First-principles data

Compound	Space group	Case	Functional	Remark	Result	expt.
MgZn5O6	P-4m2	+0.75% uniaxial strain along [100]	PBE0@PBE	-	theoretical smallest valence-to-conduction band gap at the same k-point 3.378 eV	-
Al₂B₂N₃As	#25	-	rev-vdW-DF2	without LO-TO splitting	maximum zone-center phonon frequency (no LO-TO splitting) 1429 cm⁻¹	-
EuCd2P2	P-3m1	at 6 GPa	LDA	-	max. atomic spin moment m_s 6.698 μ_B	-
Nb3VC2N2	P3m1	-	r2SCAN	-	theoretical energy gap 0.00 eV	-
RuTl₃	#136	-	HSE06@PBE	-	theoretical smallest valence-to-conduction band gap at the same k-point 0.720 eV	-
TiZrGe₂	#65	at a pressure of 5 GPa	PBE	doubtful	average electron speed at the Fermi level 3.419 10⁵ m/s	-
Ti₃GeO₈	#65	-	rigid-ion Morse (force field)	-	V/N 10.2 A^3/atom	-
matlockite-type lanthanum oxychloride	-	biaxial ε_∥ = -3%, (001) plane	PBE	-	cell parameter a 4.006 Å; unit-cell parameter c 7.305 Å; density 5.394 g/cm^3; mean nearest-neighbour (NN) spacing 2.633 Å; d_min(O–first shell) 2.369 Å; largest O–ligand distance in the first coordination shell 2.369 Å	unstrained LaOCl (P4/nmm): a = 4.119, c = 6.883 Å (298 K), density 5.41 g/cm³
YAlN₂	#166	-	PBE0@PBE	-	theoretical energy gap 2.46 eV	-
geikielite (MgTiO3)	R-3	-	r2SCAN	-	density 3.903 g/cm^3; mean nearest-neighbour (NN) spacing 1.906 Å; cell parameter a 5.054 Å; unit-cell parameter c 13.87 Å; minimum nearest-neighbour distance for Ti 1.871 Å	density 3.895 g/cm³ (geikielite), a = 5.054, c = 13.898 Å (geikielite, ilmenite type, 299 K, X-ray diffraction)
Sn3GeSi2N8	Pm	-	PET-OMAD-S (machine-learned potential)	-	formation energy per atom -0.19 eV per atom	-
LaAlPAs	#156	-	GW (G0W0@PBE)	-	theoretical smallest valence-to-conduction band gap at the same k-point 1.101 eV	-
FeAsS	P21/c	-0.75% biaxial strain in the (001) plane	PBEsol	-	cell parameter a 5.613 Å; unit-cell parameter b 5.545 Å; unit-cell parameter c 5.685 Å; density 6.589 g/cm^3; mean nearest-neighbour (NN) spacing 2.209 Å; d_min(As–first shell) 2.329 Å	FeAsS (P21/c): a = 5.761, b = 5.684, c = 5.767 Å (single crystal, 298 K, single-crystal X-ray diffraction, on the paper's own axes); unstrained FeAsS (arsenopyrite, P21/c): density 6 g/cm³ (given as specific gravity)
Ba₂SnTiO₆	#25	-	PBE	-	formation energy per atom -2.63 eV per atom	-
lithium aluminate	#194	at the lattice parameters of LiGaO₂	vdW-DF-C09	-	theoretical energy gap 3.27 eV	-
ZrMoP	#189	biaxial ε_∥ = -1.6%, (0001) plane	PBEsol	-	total DOS at the Fermi energy 0.486 states/eV per atom; strain energy 10.73 meV/atom; average in-plane stress (σ_xx + σ_yy)/2 (tensile > 0) -6.785 GPa	-
Tl₂InI₃	#65	at a pressure of 3 GPa	PBEsol	-	V/N 31.7 A^3/atom	-
zinc germanium arsenide	#160	+1.8% shear deformation between [1-100] and [0001]	r2SCAN	-	theoretical energy gap 0.00 eV	unstrained ZnGeAs2 (chalcopyrite, I-42d): band gap 1.15 eV (300 K)
tetragonal potassium niobate	-	-	PBE	-	energy relative to the Pm-3m phase -15.04 meV/atom	-
Ba₄VOs₂O₁₂	#166	-	PBE+U	-	cell parameter a 5.723 Å; unit-cell parameter c 28.02 Å	-
MgCu2-type SrAl2	Fd-3m	-	PBEsol	-	V/N 22.9 A^3/atom	-
In₂Ga₃PSb₄	#160	-	PBE	-	cell parameter a 4.423 Å; unit-cell parameter c 54.37 Å; density 5.176 g/cm^3; mean nearest-neighbour (NN) spacing 2.645 Å	-
HfTiSi2C4	P3m1	+3% biaxial strain in the (0001) plane	PBE	-	cell parameter a 3.354 Å; unit-cell parameter c 10.79 Å; density 5.219 g/cm^3; mean nearest-neighbour (NN) spacing 1.980 Å; d_min(Si–first shell) 1.902 Å; largest Si–ligand distance in the first coordination shell 2.022 Å	-
In₂Ga₆Se₅S₃	#156	at a pressure of 1 GPa	PBE+D3(BJ)	-	V/N 23.8 A^3/atom	-
hafnium titanate	#141	at the lattice parameters of HfZrO₄	LDA	-	theoretical smallest valence-to-conduction band gap at the same k-point 1.190 eV	-
WRuO₄	#65	-	rev-vdW-DF2	-	N(E) within ~0.2 eV of E_F 0.460 states/eV per atom	-
CdZn₃O₄	#121	at the lattice parameters of MgZn₃O₄	TPSS	-	hole effective mass (harmonic mean over directions) 0.209 m_0	-
lithium metathioborate	#160	-	PBEsol	-	V/N 15.0 A^3/atom	-
w-boron nitride	#186	-	PBEsol	doubtful: it includes the strain energy of another functional's geometry	energy relative to the P63/mmc phase -18.26 meV/atom	-
Nb₃AsP₂	#8	biaxial ε_∥ = +1.5%, (001) plane	PBE	-	N(E) within ~0.4 eV of E_F 0.288 states/eV per atom	-
SnCdSi₂O₆	#15	-	LDA	doubtful: it includes the strain energy of another functional's geometry	formation energy per atom -2.36 eV per atom	-
cubic perovskite rubidium lead bromide	-	at the lattice parameters of CsPbBr₃	BLYP	-	theoretical smallest valence-to-conduction band gap at the same k-point 1.775 eV	-